DFT results

aragonite-type LaBO3, P = 1.5 GPa / HSE06 / computed smallest direct gap: 6.870 eV
orthorhombic CdZnSnO4 in #51 / r2SCAN / computed smallest direct gap: 1.226 eV
Sr2SnTiO6 in I4/m / B3LYP / computed smallest direct gap: 5.013 eV
tetragonal MgPbZn2Te4 in #115 / PBE+D3(BJ) / computed smallest direct gap: 1.393 eV
monoclinic ZrHfO4 in #4, with the lattice vectors of ZrTiO4 / r2SCANh / computed smallest direct gap: 5.603 eV
AlN / HSE06@PBE / computed smallest direct gap: 5.388 eV [measured: band gap 6.28 eV (hexagonal, 0 K)]
trigonal Ga2TeSe in #156, P = 8 GPa / PBE+D3(BJ) (remark: doubtful: the gap is so narrow that the bands may be crossed or inverted) / computed smallest direct gap: 0.589 eV [measured: GaTe0.5Se0.5 (alloy, monoclinic, C2/m): band gap 1.8 eV (nanostructure, photoluminescence)]
orthorhombic Al4PAs3 in #38 / PBEsol / computed smallest direct gap: 1.293 eV
rhombohedral GaAlN2 in #160, P = 0.5 GPa / GLLB-SC / computed smallest direct gap: 4.128 eV
cubic Mg3ZnO4 in #221, +2.4% shear, axes [001] and [110] / GW (G0W0@PBE) / computed smallest direct gap: 5.059 eV
cubic Sn3Si5 in #215, uniaxial [111] strain of +2.4% / GW (G0W0@PBEsol) / computed smallest direct gap: 0.735 eV
AlGaP2O8 in C2 / PBEsol / computed smallest direct gap: 4.940 eV